Simulation summary

Calculations on a sheet of GeSc2Te4 with WC yield an orientationally averaged effective hole mass (harmonic average) of 0.256 m_0.

In the lab, BaSe (Fm-3m) shows a band gap of 3.7 eV. With GW (G₀W₀@PBE), we obtain for B1 BaSe a calculated bandgap energy of 3.18 eV.

In the lab, SrMnO3 (P63/mmc) at ambient pressure shows a volume of 11.64 Å³/atom (diffraction). With rVV10, we obtain for SrMnO3 [Pm-3m] (at 4.5 GPa) an average volume per atom of 11.1 Å^3/atom.

Calculations on Ge [Im-3m, cubic] (at 0.5 GPa) with SCAN yield an electronic density of states at the Fermi level N(EF) of 0.462 states/eV per atom and a Fermi velocity averaged over the Fermi surface of 17.12 10⁵ m/s.

Calculations on Mg2PbZn3Te6 [P3m1, trigonal] with PET-MAD-S 1.6 (machine-learned potential) (remark: without LO-TO splitting) yield a top zone-centre optical mode of 281 cm-1.

Calculations on WCrN2 [P3m1, trigonal] with PET-OMat-S (machine-learned potential) yield an average volume per atom of 9.4 Å^3/atom.

Calculations on TlLi3H8N4 [I-4] with PET-OMAD-S (machine-learned potential) yield a lowest optical-branch frequency at the BZ center (negative for an imaginary mode) of 16.49 cm-1.

Calculations on TaNbCN [P3m1] with PET-OMat-S (machine-learned potential) yield an elastic constant C44 of 153.7 GPa, a VRH Poisson's ratio of 0.292, a vL (polycrystal) of 6.526 km/s, a transverse elastic wave velocity in the polycrystal of 3.536 km/s and a Debye temperature derived from elastic moduli of 521.1 K.

Calculations on GaAlNAs [P3m1, trigonal] (uniaxially strained by +4.5% along [1-100]) with PBEsol yield an average volume per atom of 16.7 Å^3/atom.

With PBEsol, we obtain for SnReS4 [P3m1, trigonal] a net spin moment of 0.13 μB per atom.

Calculations on YSc2AlN4 [R-3m, rhombohedral] with PBEsol yield an E_f of -1.74 eV per atom.

With HSE06@PBE, we obtain for a sheet of ordered In0.5Ga0.5Se (uniaxially strained by -1% along a shortest lattice vector) (remark: doubtful) a VBM depth below vacuum of 6.50 eV.

Calculations on Pb4HgSnTe6 [P-3m1] with PBE yield a lowest optical-branch frequency at the BZ center (negative for an imaginary mode) of 13.02 cm-1.

With HSE06@PBE, we obtain for SnHfSiO6 [P2, monoclinic] (at 3 GPa) a calculated bandgap energy of 5.34 eV.

Experiment gives unstrained HfO2 (P21/c) a volume of 11.53 Å³/atom (diffraction). With vdW-DF2, we obtain for HfO2 [C2/m, monoclinic] ((100) in-plane biaxial strain of +0.8%) an average volume per atom of 15.4 Å^3/atom.

With PET-OMat-S (machine-learned potential), we obtain for AlCl2 [Pnna, orthorhombic] (remark: without LO-TO splitting) a top zone-centre optical mode of 499 cm-1.